When In2GaAlS6 (space group R3) is calculated with DFT-PBE, the volume per atom is 20.5 A^3/atom.
We ran DFT-PBEsol on monoclinic Al₃Ga₂N₈Sc₃ (space group Pm) and found that its volume per atom is 12.0 A^3/atom.
We ran LDA+U on cubic perovskite potassium nickel trifluoride (+1.5% biaxial strain in the (001) plane) (remark: not the ground state) and found that its volume per atom is 12.0 A^3/atom.
We ran CHGNet 0.3.0 (machine-learned potential) on orthorhombic CoPtRuSi₆ (space group Imm2) (+1% biaxial strain in the (100) plane) (remark: doubtful: it relaxed to a cell whose proportions differ from the given one's by over 8%) and found that its volume per atom is 14.5 A^3/atom.
When monoclinic silicon dioxide (space group C2/c) (-1.6% uniaxial strain along [001]) is calculated with non-SCC DFTB (tight binding), the volume per atom is 13.7 A^3/atom. As measured, unstrained SiO2 (C2/c) has a volume of 17.22 Å³/atom (diffraction).
When Ti (space group Fm-3m) is calculated with PET-OMat-S (machine-learned potential), the volume per atom is 17.2 A^3/atom. As measured, Ti (P63/mmc) has a volume of 17.66 Å³/atom (diffraction).
We ran DFT (r2SCAN) on MnCo3 (space group R-3m) (-1.5% biaxial strain in the (0001) plane) and found that its volume per atom is 11.3 A^3/atom.
When rhombohedral ordered Mg₀.₂Cd₀.₈O (space group R3m) is calculated with DFT-PBE, the volume per atom is 16.1 A^3/atom.